* GaCr₅Se₈ [C2/m, #12]: HSE06 computed min. direct gap 0.95 eV, computed band gap in the presence of spin-orbit coupling 0.82 eV
* (OF3)(PF6) [P63]: HSE06 computed min. direct gap 2.62 eV
* Si₃H₄ [I4̄2d, #122]: HSE06 computed min. direct gap 4.39 eV
* BeSc₂TiO₆ [Pnma, #62]: HSE06 computed min. direct gap 5.20 eV
* GaAl3N4 [Pm]: HSE06 computed min. direct gap 4.93 eV; vs lab value: Al0.75Ga0.25N (alloy, wurtzite, P63mc): band gap = 5.25 eV (film, 300 K, deep-UV photoluminescence)
* CdZnAsP [P212121]: HSE06 computed min. direct gap 1.26 eV
* PdPtS₂ [I4₁22, #98]: HSE06 computed min. direct gap 1.27 eV, density 8.11 g/cm3, decomposition energy ΔEd (compound minus competing phases) 0 meV per atom
* K₂Cu₃(SeO₃)₄ [P1̄, #2]: r²SCAN+U computed min. direct gap 1.85 eV
* ZnGa₂SnAs₄ [I4̄2m, #121]: HSE06 computed min. direct gap 0.95 eV, computed band gap in the presence of spin-orbit coupling 0.83 eV
* Tl₂CaTe₂ [R3̄m, #166]: HSE06 computed min. direct gap 1.66 eV, computed band gap in the presence of spin-orbit coupling 0.85 eV
* GaSiCN [P3m1, #156], no spin: r2SCAN computed min. direct gap 3.13 eV
* VBO₄ [C222₁, #20]: HSE06 computed min. direct gap 4.46 eV
* Al4Ge3O12 [C2/m]: HSE06 computed min. direct gap 4.89 eV, computed band gap in the presence of spin-orbit coupling 4.89 eV, density 4.70 g/cm3, decomposition energy ΔEd (compound minus competing phases) 22 meV per atom
* Hf₂TiS₆ [C2/m, #12]: rev-vdW-DF2 computed min. direct gap 0.52 eV
* CsTlBa₂V₂O₈ [P2₁, #4]: HSE06 computed min. direct gap 5.07 eV, computed band gap in the presence of spin-orbit coupling 4.73 eV
* Li₁₀Au₃Zn₄GaAl₂As₁₀ [C2, #5]: HSE06 computed min. direct gap 0.85 eV, density 5.62 g/cm3, decomposition energy ΔEd (compound minus competing phases) 32 meV per atom
* tin monotelluride [P6₃mc, #186]: HSEsol computed min. direct gap 0.66 eV, computed band gap in the presence of spin-orbit coupling 0.00 eV, density 6.44 g/cm3, decomposition energy ΔEd (compound minus competing phases) 21 meV per atom; vs lab value: SnTe (Fm-3m): density = 6.445 g/cm³ (single crystal, 300 K); SnTe (NaCl type, Fm-3m): band gap = 0.18 eV (at L), band gap = 0.3 eV
* CaLuB₃O₇ [Cmm2, #35]: r2SCAN computed min. direct gap 6.56 eV
* KCdP₃ [P2₁2₁2₁, #19]: HSE06 computed min. direct gap 1.83 eV
* Hf₃GeO₈ [I4̄2m, #121]: HSE06 computed min. direct gap 6.57 eV
* Ag₂Ti₂O₂(AsO₄)(PO₄) [Pna2₁, #33]: HSE06 computed min. direct gap 4.07 eV
* HgAl₂Se₂ [R3̄m, #166]: HSE06 computed min. direct gap 1.15 eV
* cadmium(II) sulfide [R3m, #160]: HSE06 computed min. direct gap 2.14 eV; vs lab value: CdS (greenockite, P63mc): band gap = 2.4 eV
* BaAs₂O₆ [P6₃/mcm, #193]: HSE06 computed min. direct gap 5.88 eV, density 5.28 g/cm3, decomposition energy ΔEd (compound minus competing phases) -49 meV per atom